compound  symmetry  system  functional  computed band-gap energy [eV]  expt.
GaLiO4Si  Imma, orthorhombic  -  r2SCAN meta-GGA  4.0  -
GaIn3P4  P-43m, cubic  -  DD-r2SCANH with spin-orbit coupling  1.7  In0.75Ga0.25P (P63mc): band gap 1.6 eV (nanostructure, 10 K, photoluminescence assigned to band-to-band emission)
zinc-blende AlN  -  start: r²SCAN  GW (G₀W₀@r2SCAN)  5.4  band gap 5.4 eV (zincblende, 0 K)